First-principles data

formula & symmetry & case & method & remark & result & lab value \\
\hline
h-BN & P63/mmc & +1.5% biaxial strain in the (0001) plane & rev-vdW-DF2 & - & lattice constant a 2.548 Å; lattice constant c 6.564 Å; mass density 2.234 g cm⁻³; mean NN distance 1.471 Å; shortest B–X distance (X in the first shell) 1.471 Å; longest B–neighbour distance in the first coordination sphere 1.471 Å & unstrained BN (hexagonal, P63/mmc): a = 2.5, c = 6.65 Å, density 2.25 g/cm³ (theoretical) \\
WNbCo$_{6}$ & P$\bar{6}$m2 & - & WC & - & density of states N(E) averaged over approximately E$_{F}$ ± 0.2 eV 0.944 states/eV per atom & - \\
Ba$_{2}$MnVSb$_{4}$ & I$\bar{4}$m2 & +3% biaxial (001) strain at constant perpendicular cell length & DFT-PBEsol & not the ground state; doubtful & strain energy per atom 14.30 meV/atom & - \\
Si$_{4}$C$_{3}$Ge & R3m & - & rev-vdW-DF2 & - & density of states N(E) averaged over approximately E$_{F}$ ± 0.2 eV 0.245 states/eV per atom & - \\
L12 LaPd$_{3}$ & - & - & DFT-PBEsol & - & enthalpy of formation -0.79 eV per atom & - \\
Li2MgTl & Fm-3m & - & DFT-PBEsol & - & mean atomic volume 18.6 A^3/atom & volume 19.68 Å³/atom (diffraction) \\
MoSeTe & R3m & - & PBE+D3(BJ) & - & bulk modulus 54 GPa & - \\
wurtzite ZnTe & - & +3% (0001) biaxial strain & PBE+D3(BJ) & - & mean atomic volume 29.4 A^3/atom & unstrained ZnTe (P63mc): volume 27.59 Å³/atom (diffraction) \\
LiLa$_{2}$RuO$_{6}$ & P2$_{1}$/c & -0.75% (010) biaxial strain & DFT-PBE & - & harmonic average of the effective mass of holes over crystal directions 2.228 m₀; largest on-site spin moment 1.474 Bohr magnetons; strain energy per atom 0.779 meV/atom; avg. in-plane stress (+ = tension) -1.253 GPa & unstrained LiLa2RuO6 (P21/c): ordered moment 2.2 μB (powder, for Ru, neutron diffraction) \\
BiSb$_{3}$S$_{3}$Te$_{3}$ & - & freestanding sheet & DFT-PBE & doubtful & electron affinity (EA) 4.22 eV & - \\
BaCoSO & Cmcm & under uniaxial strain of +1.5% in the [010] direction & CHGNet 0.3.0 (machine-learned potential) & - & strain energy per atom 0.334 meV/atom; σ (uniaxial, tension positive) 0.345 GPa & - \\
zinc-blende AlAs & F$\bar{4}$3m & -1.5% (001) biaxial strain & DFT-PBE & - & mass density 3.653 g cm⁻³; mean NN distance 2.469 Å; shortest As–X distance (X in the first shell) 2.469 Å; longest As–neighbour distance in the first coordination sphere 2.469 Å; strain perpendicular to the (001) plane 1.396 % & unstrained AlAs (F-43m): density 3.7 g/cm³ \\